Computed values

According to DFT-r2SCAN, CaIr in Pm-3m, No. 221 has a bulk modulus B of 94 GPa.
At the DFT-r2SCAN level, the (101) facet of Ba4GeO3 in P21/m, No. 11 shows a r2SCAN E_ads(NH3, molecular) of -0.55 eV.
At the DFT-r2SCAN level, the (101) facet of Sc2Ta3C5 in C2/m, No. 12 shows a γ_surf of 1.60 J m⁻².
According to DFT-r2SCAN, the (30-1) surface of Sc2Nb2N5H in C2 (remark: on (30−1), with the saddle 0.46 eV below the gas) has a DFT-r2SCAN reaction barrier for NH3 dissociation starting from the free molecule and clean surface of 0.00 eV.
At the DFT-HSE06 level, BaPbBi4NiTiSi12O36 in P312, No. 149 shows a calculated Eg (direct) of 2.74 eV.
At the DFT-r2SCAN level, FeRuRhGe in F-43m shows a shear modulus of 86 GPa and a Young's modulus E of 228 GPa.
According to DFT-r2SCAN, V2Ni3Si in P63/mmc has a net spin moment of 0.65 Bohr magnetons per atom.
According to DFT-r2SCAN, SnWO4 (tin tungstate) in Pnna, No. 52 has a cell volume per atom of 13.8 Å³/atom. As measured, SnWO4 (Pnna) has a volume of 13.65 Å³/atom (diffraction).
According to DFT-r2SCAN, Cr3N4 in P-6m2, No. 187 has a ΔHf of -0.43 eV per atom.
At the DD-r2SCANH with spin-orbit coupling level, zircon lutetium orthovanadate shows a calculated energy band gap of 5.45 eV. Experiment gives it a band gap of 3.79 eV (normal-incidence reflectance maximum).
At the PBE0 level, ZnSCl2 in C2, No. 5 shows a calculated Eg (direct) of 4.87 eV, a density ρ of 1.98 g/cc and a ΔE vs. competing phases of 5 meV/atom.
According to DFT-r2SCAN, K2BeSiS4 in C2/c, No. 15 has a calculated energy band gap of 3.11 eV.
At the r2SCAN+rVV10 level, RbYTi2O6 in P4/mmm, No. 123 shows a ΔHf of -3.35 eV per atom.
According to r2SCAN+rVV10, the (011) surface of P4S3I2 in Pnma has a γ_surf of 0.17 J m⁻².
At the DFT-PBEsol level, the (10-10) facet of Ti3WC4 in P63/mmc, No. 194 shows a WF of 4.14 eV.
According to DFT-r2SCAN, interstitial H in HfSiO4 in I41/amd has an E_bind (single H interstitial) of -3.33 eV, a volume occupied by a single inserted H atom of 2.2 Å³ and a change in total magnetic moment of the cell on adding one H atom of 1 Bohr magnetons.
At the derived from a search for surface states (r2SCAN) level, calcite-type gallium borate shows a fraction of the bulk semilocal band gap retained at the surface of 80 %.
According to r2SCAN+rVV10, Li4Sn in R-3m, No. 166 has a calculated energy band gap of 0.00 eV.
According to r2SCAN+rVV10, KLaTe2 in R-3m, No. 166 has an area-weighted mean surface energy from the Wulff construction of 0.41 J m⁻², a fractional area of the dominant set of symmetry-equivalent faces on the Wulff polyhedron of 83 %, a flatness of the crystal's equilibrium form of 1.09, an elongation of the equilibrium crystal shape of 1, a sphericity of the Wulff shape of 0.84 and a formation energy of a 5 nm nanoparticle of -1.606 eV per atom.
According to DFT-r2SCAN, PrCoSi in P4/nmm has a ΔHf of -0.63 eV per atom.
At the DFT-r2SCAN level, InGaO3 in Pna21 shows a net spin moment of 0.00 Bohr magnetons per atom.
At the HSE06, as a correction to r2SCAN+rVV10 level, the (110) facet of Zn3MoO6 in P-421m, No. 113 shows an ionization potential from the HSE06 hybrid functional of 8.46 eV and an electron affinity χ calculated with HSE06 of 5.22 eV.
According to DFT-r2SCAN, LiBeSnPN4 in Pc, No. 7 has a ΔHf of -0.72 eV per atom.
At the HSE06+D3 level, Rb3Mg2ZnAs3 in Cmcm, No. 63 shows a net spin moment of 0.00 Bohr magnetons per atom.